Q: What does r2SCAN meta-GGA give for SnSi2O6 (space group C222) (-2.4% biaxial strain in the (001) plane)?
A: The electron band mass is 0.62 m₀.

Q: What does r2SCAN meta-GGA give for Pb3Si3N8 (space group P-6) (+0.8% biaxial strain in the (0001) plane)?
A: The computed Eg^dir is 0.298 eV.

Task: estimate the r2SCAN meta-GGA result for monoclinic PbAg2GeS3Se (space group P21).
Answer: electron band mass 0.54 m₀

Q: What does MACE-MPA-0 (machine-learned potential) give for orthorhombic ScTi2As (scandium titanium arsenide) (space group Cmcm)?
A: The wavenumber of the lowest-lying optical phonon at the Brillouin zone centre (negative if imaginary) is 100.9 cm⁻¹.

Q: What does HISS give for rhombohedral La4Pb3 intermetallic (space group R-3) (remark: doubtful)?
A: The average volume per atom is 35.5 A^3/atom.
In the lab, La4Pb3 (I-43d) shows a volume of 33.81 Å³/atom (diffraction).

Q: What does PET-OMat-S (machine-learned potential) give for Mn13Sn3 (space group Pm-3m)?
A: The longitudinal wave speed cL in a polycrystal is 4.451 km s⁻¹, the polycrystalline shear wave velocity is 2.955 km s⁻¹ and the ΘD (elastic) is 407.5 K.

Task: estimate the DFT (PBEsol) result for B2 RuGa (space group Pm-3m).
Answer: computed band-gap energy 0.00 eV

Q: What does PET-MAD-S 1.6 (machine-learned potential) give for orthorhombic YZnAl intermetallic (space group Imm2)?
A: The average volume per atom is 20.4 A^3/atom.

Q: What does rVV10 give for triclinic C4H12Br6O4Ta2 (space group P-1) (P = 1.5 GPa)?
A: The computed band-gap energy is 2.36 eV.

Task: estimate the PET-MAD-S 1.6+D3(BJ) (machine-learned potential) result for monoclinic KrF3 (space group P21/c) (P = 0.5 GPa).
Answer: wavenumber of the lowest-lying optical phonon at the Brillouin zone centre (negative if imaginary) 37.47 cm⁻¹

Task: estimate the mBEEF result for theta-Al2O3 (space group C2/m) (+2.25% shear strain between [100] and [010]).
Answer: harmonic mean of the directional hole effective masses 4.465 m₀, energy relative to the unstrained structure 2.034 meV/atom and shear stress 3.082 GPa

Q: What does r2SCAN+rVV10 give for trigonal VSn3S2Se6 (space group P3m1)?
A: The DOS within ~0.4 eV of EF is 0.255 states/eV per atom, the spin polarization ratio near the Fermi energy is 71.18 % and the maximum local spin moment is 1.580 μ_B.

Q: What does MACE-MPA-0 (machine-learned potential) give for rhombohedral SmAg2Zn intermetallic (space group R-3m) (remark: doubtful: it relaxed to a cell whose proportions differ from the given one's by over 8%)?
A: The ΘD (elastic) is 196.3 K.

Q: What does HISS+SOC give for tetragonal La2Ni2SnSiAs2 (space group P4mm) (-1% (001) biaxial strain)?
A: The computed band-gap energy is 0.00 eV.

Q: What does r2SCAN meta-GGA give for orthorhombic TiAlMo5 intermetallic (space group Fmm2) (P = 6 GPa)?
A: The average volume per atom is 15.2 A^3/atom.

Task: estimate the PET-MAD-S 1.6 (machine-learned potential) result for rhombohedral RbK2Cu3Bi2 intermetallic (space group R-3m).
Answer: wavenumber of the lowest-lying optical phonon at the Brillouin zone centre (negative if imaginary) -51.26 cm⁻¹

Q: What does r2SCAN+D3(BJ)-ATM give for orthorhombic Hf5ZrGa2O2 (hafnium zirconium gallium oxide) (space group Amm2)?
A: The average volume per atom is 16.2 A^3/atom.

Q: What does DFT-LDA give for cubic Sn3P4 (tin phosphide) (space group P-43m)?
A: The harmonic mean of the directional hole effective masses is 0.361 m₀ and the median optical excitation energy is 2.955 eV.

Task: estimate the r2SCAN meta-GGA result for orthorhombic Pd5Ni4 intermetallic (space group Immm) (spin-restricted).
Answer: DOS within ~0.4 eV of EF 2.002 states/eV per atom and energy with respect to the ferromagnetically initialized state 223.3 meV per Ni atom

Q: What does mBEEF give for monoclinic Sr2CrSbO6 (space group C2/m) (FM configuration)?
A: The maximum local spin moment is 2.854 μ_B.
As measured, Sr2CrSbO6 (P-1) has an ordered moment of 2.368 μB (for Cr, 2 K, neutron powder diffraction).

Q: What does TPSSh give for tetragonal Li2BaCrO4 (lithium barium chromium oxide) (space group I-42m) (up-up-down-down magnetic structure)?
A: The computed band-gap energy is 2.69 eV.

Task: estimate the HSE06 hybrid DFT result for cubic AgBC4P4 (space group P-43m).
Answer: theoretical density 1.734 g/cm³, average distance from each atom to its closest neighbor 1.641 Å, unit-cell edge length a 6.530 Å and d_avg (P site to first-shell neighbours) 1.537 Å

Task: estimate the HSE06 hybrid DFT result for cubic KBaSb (potassium barium antimonide) (space group F-43m).
Answer: electron band mass 0.23 m₀

Task: estimate the r2SCAN meta-GGA result for tetragonal CuInTe2 (copper indium telluride) (space group I-42d).
Answer: enthalpy of formation -0.37 eV atom⁻¹
In experiments on it, the formation enthalpy is -107.1 kJ/mol.